Simulation summary

| formula | space group | functional | result | experiment |
|---|---|---|---|---|
| SrZnSb2 | Pnma | DFT-PBE | mass per unit volume 5.78 g/cm^3; signed distance to the hull of all other phases (positive above) -9 meV atom⁻¹; cohesive energy 2.59 eV/atom; N(EF) 0.08 per eV per atom | - |
| AgSnF8 | C2 | DFT (r2SCAN) | mass per unit volume 4.69 g/cm^3; signed distance to the hull of all other phases (positive above) 56 meV atom⁻¹; cohesive energy 3.04 eV/atom | - |
| Li2CuP | Cmcm | hybrid DFT (HSE06) | net spin moment 0.00 μ_B/atom | - |
| cubic Li2AuBi intermetallic | No. 216 | r²SCAN+rVV10 | atomic volume 18.9 Å³/atom | volume 18.38 Å³/atom (diffraction) |
| hexagonal ScV6Ge4As2 | No. 191 | DFT (r2SCAN) | net spin moment 0.00 μ_B/atom | - |
| monoclinic Mn2FeO4 (manganese iron oxide) | No. 15 | DFT (r2SCAN) | net spin moment 0.57 μ_B/atom | Mn2FeO4 (spinel): saturation moment per atom 0.221 μB |
| orthorhombic Eu2Au2Cd intermetallic | No. 71 | DFT (r2SCAN) | atomic volume 25.9 Å³/atom | - |
| trigonal Sr3Pb2Ta4O15 (strontium lead tantalum oxide) | No. 165 | hybrid DFT (HSE06) | atomic volume 13.4 Å³/atom | - |